PBEsol run on Sr2RhFeGe2 (No. 115), in the unit cell of Sr2RhFeSi2 finished: average nearest-neighbor distance = 2.655 Å, Ge-site bond length averaged over the 4 nearest neighbours = 2.408 Å
r2SCAN+rVV10 run on CuAl2-type FeSn2 finished: density of states within about 0.2 eV of the Fermi energy = 0.436 states/eV per atom, spin polarization around the Fermi energy = 1.77 %, maximum local spin moment = 2.335 μ_B [experiment: ordered moment = 1.7 μB (for Fe, at 5 K)]
r2SCAN+D3(BJ) run on gray Se, +1.5% strain applied along the [11-20] axis finished: softest optical mode frequency at q = 0 (negative if unstable) = 105.9 cm-1
TASK run on gamma-N, pressurized to 4 GPa finished: hole eff. mass (directional harmonic avg.) = 3.352 m0